Simulation summary

According to HSE06, cubic K$_{12}$SiTe$_3$F$_{10}$ (Im$\bar{3}$m) has a computed band gap of 3.46 eV.
At the HSE06 with spin-orbit coupling level, rhombohedral RbBiTe$_2$ (R$\bar{3}$m) shows a computed band gap of 0.78 eV.
According to r²SCAN, rhombohedral magnesium orthotellurate (Mg$_3$TeO$_6$) (R3) has a computed band gap of 3.94 eV.
At the HSE06 level, TlAg15Mg8Ge8Se32 (P-4) shows a computed band gap of 0.96 eV.
Experiment gives VB2 (phase not stated) a band gap of 0 eV (metallic, no gap). At the r²SCAN level, monoclinic vanadium diboride (VB$_2$) (C2/m) shows a computed band gap of 0.00 eV.
Experimentally, CdGa2O4 (Fd-3m) has a band gap of 3.5 eV (powder, diffuse reflectance). At the HSE06 level, spinel cadmium gallate (Fd$\bar{3}$m) shows a computed band gap of 3.41 eV.
At the HSE06 level, tetragonal Ba$_8$Zr$_3$Ta$_4$O$_{24}$ (I4/mmm) shows a computed band gap of 3.72 eV.
According to r2SCAN+rVV10, rhombohedral Zn$_3$BeTe$_4$ (R3m) has a computed band gap of 2.20 eV.
At the HSEsol level, PrAg16Ga8Al7Se32 (P1) (remark: 4f levels left out) shows a computed band gap of 1.68 eV.
According to HSE06, cubic Cs$_2$Sn$_2$Te$_3$ (I2$_1$3) has a computed band gap of 1.25 eV.
At the HSE06 level, hexagonal thallium(I) arsenate (Tl$_3$AsO$_4$) (P6$_3$) shows a computed band gap of 3.55 eV.
According to DD-r2SCANH with spin-orbit coupling, monoclinic BaCu$_2$GeSe$_2$S$_2$ (C2) has a computed band gap of 1.69 eV.
According to HSE06, orthorhombic K$_2$LaSb$_3$O$_{10}$ (Pnn2) has a computed band gap of 2.53 eV.
At the HSE06 level, trigonal GaAlS$_3$ (P3c1) shows a computed band gap of 3.22 eV.
According to HSE06, triclinic HgBe$_7$Te$_8$ (P1) has a computed band gap of 2.43 eV.
According to HSE06, tetragonal SrBe$_2$P$_2$ (I4/mmm) has a computed band gap of 1.31 eV.
According to GW (G0W0 from r2SCAN), orthorhombic ordered In$_{0.5}$Ga$_{0.5}$Te (Pnnm) (start: r²SCAN) has a computed band gap of 1.74 eV.
At the r²SCAN level, CsLa4Ni9ZnGe10 (Cc) shows a computed band gap of 0.00 eV.
At the r²SCAN level, cubic Y$_4$Pt$_2$N (Fd$\bar{3}$m) shows a computed band gap of 0.00 eV.
According to r²SCAN, tetragonal Pd$_4$AgZnI (P4/mmm) has a computed band gap of 0.00 eV.
At the r²SCAN level, NiFeHf3Mo17S39 (P1) shows a computed band gap of 0.00 eV.
According to r²SCAN, MgZn5Ti12O30 (P1) has a computed band gap of 3.05 eV.
At the r²SCAN level, orthorhombic Be$_2$SiS$_2$Br$_4$ (Ibam) shows a computed band gap of 3.85 eV.
At the HSEsol level, GdGa15As16 (I-43m) shows a computed band gap of 1.37 eV.